{"formula": "trigonal AlAsB3N3", "sg": "P3m1", "case": "at 4 GPa", "xc": "GFN1-xTB (tight binding)", "N(E) within ~0.2 eV of EF [states/eV per atom]": 0.272}
{"formula": "trigonal Bi2SbSe3", "sg": "P3m1", "xc": "PBE", "remark": "doubtful: it includes the strain energy of another functional's geometry", "formation energy from the elements [eV per atom]": -0.27}
{"formula": "trigonal Se4TiZr", "sg": "P-3m1", "case": "on the lattice of ZrTiS4", "xc": "LDA", "N(E) within ~0.2 eV of EF [states/eV per atom]": 0.267}
{"formula": "tetragonal BaO3Ti", "sg": "I4/m", "case": "-1% biaxial strain in the (001) plane", "xc": "PBE", "calculated band gap Eg [eV]": 2.73, "experimental value": "unstrained BaO3Ti (P4mm): band gap 3.2 eV"}
{"formula": "Y3Sc2GaN6", "sg": "P3m1", "xc": "r2SCAN", "average volume per atom [Å³ per atom]": 12.7}
{"formula": "orthorhombic AlCuF4", "sg": "Cmmm", "case": "at 1 GPa", "xc": "PBE+D3(BJ)", "average volume per atom [Å³ per atom]": 11.9}
{"formula": "orthorhombic AsPRb2V", "sg": "Immm", "case": "at 1.5 GPa", "xc": "PBEsol", "total magnetic moment per atom [Bohr magnetons per atom]": 0.41}
{"formula": "orthorhombic Nb2Pd3Se8", "sg": "Pbam", "xc": "r2SCANh", "calculated band gap Eg [eV]": 1.15}
{"formula": "rhombohedral S8Sn3Ti", "sg": "R-3m", "xc": "LDA", "remark": "without LO-TO splitting", "highest Γ-point phonon frequency [cm^-1]": 342}
{"formula": "orthorhombic BaO2S2SrZn2", "sg": "Amm2", "xc": "LDA", "calculated Eg^dir [eV]": 2.439}
{"formula": "Ni3In3Sn2", "sg": "Pm", "case": "on the lattice of Ni3Ag3Sn2", "xc": "WC", "N(E) within ~0.2 eV of EF [states/eV per atom]": 0.466}
{"formula": "orthorhombic F7Li2MnSc", "sg": "Imma", "xc": "PBE+U", "lattice parameter a [Å]": 7.777, "b-axis length [Å]": 10.79, "unit-cell parameter c [Å]": 7.136}
{"formula": "orthorhombic BiKO6Zr2", "sg": "Pmm2", "case": "+3.6% uniaxial strain along [010]", "xc": "PBE0@PBE", "calculated Eg^dir [eV]": 5.370}
{"formula": "TaNbP2", "sg": "Imm2", "case": "Imm2 order with 50% unlike pairs", "xc": "r2SCAN", "total energy with respect to the Imm2 configuration with 17% unlike-atom pairs [meV atom⁻¹]": -1.120}
{"formula": "CCr2Ge MAX phase", "xc": "PBEsol", "remark": "doubtful: it includes the strain energy of another functional's geometry", "formation energy from the elements [eV per atom]": -0.13}
{"formula": "tetragonal AlN3Sc2", "sg": "I4/mmm", "xc": "WC", "calculated band gap Eg [eV]": 0.17}
{"formula": "cubic FePt", "sg": "Pm-3m", "xc": "PW91", "remark": "not the ground state", "total magnetic moment per atom [Bohr magnetons per atom]": 1.70, "experimental value": "FePt (L1_0, P4/mmm): saturation moment per atom 1.7 μB (approximate value, magnetometry)"}
{"formula": "orthorhombic Ge3Si5", "sg": "Amm2", "case": "-1% biaxial strain in the (100) plane", "xc": "GFN1-xTB (tight binding)", "total energy per atom referenced to zero strain [meV atom⁻¹]": 2.222, "mean in-plane stress σ∥ (positive = tensile) [GPa]": -1.564}
{"formula": "tetragonal CdO2Sn", "sg": "P4/nmm", "xc": "PBE+D3(BJ)", "calculated band gap Eg [eV]": 1.02}
{"formula": "monoclinic CoCrTe4", "sg": "P2_1/c", "xc": "PET-OMat-S (machine-learned potential)", "average volume per atom [Å³ per atom]": 22.2}
{"formula": "AlCu", "sg": "Cmmm", "xc": "vdW-DF-C09", "average volume per atom [Å³ per atom]": 13.5, "experimental value": "AlCu (C2/m): volume 14.03 Å³/atom (diffraction)"}
{"formula": "orthorhombic CdNaSb", "sg": "Pnma", "case": "+2.4% biaxial strain in the (100) plane", "xc": "r2SCAN+D3(BJ)", "average volume per atom [Å³ per atom]": 27.0}
{"formula": "monoclinic O6Si2Sn", "sg": "C2", "case": "at 3 GPa", "xc": "r2SCAN", "calculated Eg^dir [eV]": 4.367}
{"formula": "orthorhombic C2O6Sn", "sg": "C222", "xc": "PBE", "electron effective mass [m0]": 0.63}
{"formula": "rhombohedral LiNaNbO6Ta", "sg": "R3", "case": "+1.5% biaxial strain in the (0001) plane", "xc": "vdW-DF-cx", "electron effective mass [m0]": 0.99}
{"formula": "Ba2ScTaO6", "sg": "Pmm2", "xc": "MACE-MPA-0 (machine-learned potential)", "lowest Γ-point phonon frequency excluding acoustic modes (imaginary reported as negative) [cm^-1]": -90.89}
{"formula": "orthorhombic Fe3Mo3Sn2", "sg": "Amm2", "case": "-1.2% uniaxial strain along [001]", "xc": "PBEsol", "total magnetic moment per atom [Bohr magnetons per atom]": 0.87}
{"formula": "cubic AsCa3Cl3", "sg": "Pm-3m", "xc": "PBE0@PBE", "calculated band gap Eg [eV]": 3.54}
{"formula": "hexagonal SSeW", "sg": "P-6m2", "case": "-2.4% biaxial strain in the (0001) plane, other dimensions held", "xc": "GFN1-xTB (tight binding)", "lowest Γ-point phonon frequency excluding acoustic modes (imaginary reported as negative) [cm^-1]": 18.61}
{"formula": "orthorhombic Au2CdLiPt4", "sg": "Pmmm", "xc": "r2SCAN", "remark": "doubtful: it includes the strain energy of another functional's geometry", "formation energy from the elements [eV per atom]": -0.18}
{"formula": "tetragonal AgO4Sr2", "sg": "I4/mmm", "case": "+1.5% uniaxial strain along [100]", "xc": "revPBE", "remark": "doubtful", "N(E) within ~0.2 eV of EF [states/eV per atom]": 0.158}
{"formula": "O3-CoNaO2", "sg": "R-3m", "xc": "PBEsol", "lowest Γ-point phonon frequency excluding acoustic modes (imaginary reported as negative) [cm^-1]": 198.8}